Simulation summary

TiNiCu<sub>2</sub> (space group P2<sub>1</sub>/m) (ε<sub>biax</sub> = -0.5% in the (001) plane) was studied in hybrid DFT (HSE06), where its N(E) within ~0.2 eV of E<sub>F</sub> equals 0.313 states/eV per atom, its strain energy equals 0.562 meV/atom and its mean in-plane normal stress in the tension-positive convention equals -1.356 GPa.

SiO2 (space group Fd-3m) (+3% uniaxial strain along [111]) was studied in PBE0@PBE, where its calculated band gap E<sub>g</sub> equals 7.8 eV. When unstrained SiO2 (phase not stated) is measured, the band gap is 9.0 eV (indirect).

Tl<sub>4</sub>SeS (space group R-3m) was studied in DFT (PBEsol), where its calculated band gap E<sub>g</sub> equals 0.0 eV.

PtFe<sub>2</sub>CoNi (space group P4mm) was studied in hybrid DFT (HSE06) (remark: doubtful: it includes the strain energy of another functional's geometry), where its E<sub>form</sub> equals -0.3 eV atom⁻¹.

Within DFT (PBEsol), Ca4MgTe5 (space group R-3m) (at 6 GPa) is found to have a hole conductivity effective mass (directional harmonic mean) of 0.302 m0.

LaSnO2Br (space group I4mm) was studied in RS-DDH, where its calculated lowest direct band-gap energy E<sub>dir</sub> equals 3.880 eV.

Within DFT (PBEsol), CrTiCl5 (space group Immm) is found to have an E<sub>form</sub> of -1.2 eV atom⁻¹.

Within DFT (PBEsol), Ti<sub>2</sub>NiAs (space group P2<sub>1</sub>/m) is found to have a mean atomic volume of 15 Å³ per atom.

MoAl5 (space group P6322) was studied in DFT (PBEsol), where its mean atomic volume equals 15 Å³ per atom. Experimentally, it has a volume of 15.43 Å³/atom (diffraction).

Within DFT (PBEsol), CrVNbN<sub>3</sub> (space group I4mm) (remark: doubtful) is found to have a density of 7.091 g/cc, an avg. NN distance r<sub>NN</sub> of 2.005 Å, a lattice constant a of 2.988 Å, a cell length c of 12.48 Å and an average nearest-neighbor distance at the 6-coordinate V site of 2.098 Å.

Within hybrid DFT (HSE06), monoclinic aluminium niobate (space group C2/m) (uniaxial [010] strain of -0.75%) is found to have a calculated band gap E<sub>g</sub> of 5.2 eV.

Re<sub>3</sub>Se<sub>2</sub>Te<sub>4</sub> (space group P-6m2) was studied in HSE12, where its largest atomic spin magnetic moment equals 1.162 Bohr magnetons.

Within SCC-DFTB+LJ (tight binding), C<sub>28</sub>H<sub>22</sub>O<sub>2</sub>S<sub>4</sub> (space group P2<sub>1</sub>/c) (at 1 GPa) is found to have a calculated band gap E<sub>g</sub> of 1.3 eV.

A nanosheet of HfZrS<sub>2</sub>Te<sub>2</sub> (uniaxially strained in-plane by +1%, normal to a shortest lattice vector) was studied in DFT (PBEsol) (remark: without LO-TO splitting), where its ω<sub>max</sub>(Γ) equals 304 cm^-1.

Within M06-2X, NaLiRaSnSe<sub>4</sub> (space group I-4) is found to have an imaginary refractive index (589 nm) of 0.000.

Within LAK, PtPdGe2 (space group Pmn21) (+1.5% biaxial strain in the (001) plane) is found to have a calculated band gap E<sub>g</sub> of 0.0 eV.

Within HSE06+D3, LiCaCl<sub>3</sub> (space group Cmc2<sub>1</sub>) is found to have a longest Cl bond length in the first coordination shell of 2.762 Å.

Na3AuTe2 (space group No. 214) was studied in hybrid DFT (HSE06), where its calculated band gap E<sub>g</sub> equals 2.9 eV.

HfTa<sub>2</sub>Ir<sub>3</sub>Zn<sub>6</sub> (space group Cmm2) was studied in DFT (PBEsol), where its mean atomic volume equals 15 Å³ per atom.

Within HSEsol, Co<sub>4</sub>AgNi (space group P-6m2) is found to have a net spin moment of 1.5 μB per atom.

Cu<sub>2</sub>CoSn (space group F-43m) (at the lattice parameters of Au<sub>2</sub>CoSn) was studied in AM05, where its calculated band gap E<sub>g</sub> equals 0.0 eV.

Within evGW0@r²SCAN, cation-ordered rocksalt trilithium niobate is found to have a calculated band gap E<sub>g</sub> of 6.6 eV.

Within DFT (PBEsol), PtO2F (space group C2221) (remark: doubtful) is found to have a density of 7.493 g/cc, a lattice constant a of 6.444 Å, a unit-cell parameter b of 6.625 Å and a cell length c of 5.110 Å.

Within SevenNet-0 (machine-learned potential), CaCe<sub>3</sub>Se<sub>4</sub> (space group Cmmm) is found to have a bulk modulus of 61 GPa.